DFT results

At the PBEsol level, PtY [Pm-3m] shows a volume of 20.5 Å³/atom.

At the r2SCAN level, CuIr2Hf3 [P4/mmm] shows a volume of 17.2 Å³/atom.

According to r2SCAN+D3(BJ), GaKC [P63/mmc] has a volume of 17.7 Å³/atom.

At the PET-OMat-S (machine-learned potential) level, Nb3Se [Pm-3n] shows a volume of 17.5 Å³/atom.

According to r2SCAN, ordered SrMgSi0.5Ge0.5 [P4mm] has a volume of 26.0 Å³/atom.

According to HSE06, ordered GaP0.8Sb0.2 [Imm2] (biaxial ε∥ = -0.5%, (100) plane) has a volume of 21.7 Å³/atom.

At the r2SCAN+SOC level, AlAgTe2 [I-42d] (+1.6% [110] uniaxial strain) shows a volume of 30.9 Å³/atom. As measured, unstrained AlAgTe2 (I-42d) has a volume of 29.31 Å³/atom (diffraction).

According to r2SCAN, SnGe3Si8 [P3m1] has a volume of 21.8 Å³/atom.

According to MACE-MPA-0 (machine-learned potential), ordered Hg0.5Zn0.5O [R3m] has a volume of 15.1 Å³/atom.

According to r2SCAN, Ca4AsSbO [I4mm] has a volume of 24.3 Å³/atom.

At the r2SCAN level, Hg2MgO3 [P3m1] shows a volume of 15.4 Å³/atom.

According to HSE06, SnMg4S3Se2 [Imm2] has a volume of 20.2 Å³/atom.

According to r2SCAN, delafossite CuScO2 [R-3m] (biaxial ε∥ = +1%, (11-20) plane) has a volume of 12.9 Å³/atom. In experiments on unstrained CuScO2 (R-3m), the volume is 12.75 Å³/atom (diffraction).

According to SevenNet-l3i5 (machine-learned potential), ordered In0.4Al0.6As0.6P0.4 [R3m] has a volume of 24.8 Å³/atom.

According to LDA, TiMgN2 [R-3m] has a volume of 9.5 Å³/atom.

At the BLYP level, PtNi2Si4 [R-3m] (at 9 GPa) shows a volume of 13.9 Å³/atom.

At the r2SCAN level, GaMg3C [Pm-3m] shows a volume of 16.8 Å³/atom.

According to PBEsol, TaTlF6 [R-3] has a volume of 26.0 Å³/atom.

According to optB88-vdW, TiYGe [P4/nmm] has a volume of 21.1 Å³/atom. In experiments on it, the volume is 20.85 Å³/atom (diffraction).

According to rVV10, ordered Sn0.5Ge0.5S2 [P21] has a volume of 26.9 Å³/atom.

According to HSE06, AgRaSF [P4/nmm] has a volume of 22.5 Å³/atom.

At the HSE06 level, Ga12Ru3Fe [Amm2] (biaxial ε∥ = +3.6%, (001) plane) shows a volume of 17.9 Å³/atom.

At the PBEsol level, ScPd4AlGa2 [P4/mmm] shows a volume of 14.9 Å³/atom.

At the PET-OMat-S (machine-learned potential) level, B3 BeS (biaxial ε∥ = -2%, (110) plane) shows a volume of 14.1 Å³/atom.

According to rev-vdW-DF2, CaAl2Ge2 [P-3m1] has a volume of 22.0 Å³/atom. When it is measured, the volume is 21.68 Å³/atom (293 K, diffraction).

According to LDA, Pt3Ir [Pmmm] has a volume of 14.5 Å³/atom.

According to SevenNet-0 (machine-learned potential), CsRbO2Cl [Cm] has a volume of 31.1 Å³/atom.

At the r2SCAN level, WMoO6 [R3m] (+2% uniaxial strain along [0001]) shows a volume of 14.2 Å³/atom.

According to PET-MAD-S 1.6 (machine-learned potential), Si3Ge2Sn [I-4m2] (at 2 GPa) has a volume of 22.6 Å³/atom.

At the SevenNet-0 (machine-learned potential) level, InGeSbTe3 [P3m1] shows a volume of 31.6 Å³/atom.

According to MS-B86bl, hcp Sc [P63/mmc] has a volume of 25.6 Å³/atom. In the lab, Sc (P63/mmc) shows a volume of 24.81 Å³/atom (diffraction).

At the PBEsol level, SnSi4Ge2C [Cm] shows a volume of 19.0 Å³/atom.